1. ordered BiScS0.5Te2.5 (R3m): r2SCAN+rVV10 computed min. direct gap 0.952 eV
2. CoTi2 (I4/mmm), at 2 GPa: OFR2 average volume per atom 13.8 Å³/atom [observed: CoTi2 (Fd-3m) at ambient pressure: volume 12.70 Å³/atom (diffraction)]
3. CuLa2Sr (P4mm): r²SCAN density of states within about 0.2 eV of the Fermi energy 1.130 states/eV per atom, average v_F 2.733 10⁵ m/s, isotropically averaged Drude plasma energy 3.086 eV, free-carrier plasma energy in the ab plane 3.243 eV, bare c-axis plasma frequency ω_p,c 2.744 eV, ρ_0λ averaged over transport directions 19.95 10⁻¹⁶ Ω m²
4. fergusonite LuNbO4 (C2/c): SevenNet-l3i5 (machine-learned potential) formation energy per atom -3.12 eV atom⁻¹
5. Pd2Ta3 (I4/mmm): r2SCAN-L density of states within about 0.2 eV of the Fermi energy 0.712 states/eV per atom
6. HgSe (P3221), -1.5% uniaxial strain along [1-100]: SevenNet-l3i5 (machine-learned potential) average volume per atom 28.9 Å³/atom [observed: unstrained HgSe (F-43m): volume 28.15 Å³/atom (diffraction)]
7. Cl3CuZn (Cmc21): rVV10 hole effective mass (harmonic mean over directions) 4.045 m_0
8. ReV3 (P4/mmm): RPA@r2SCAN formation energy per atom -0.24 eV atom⁻¹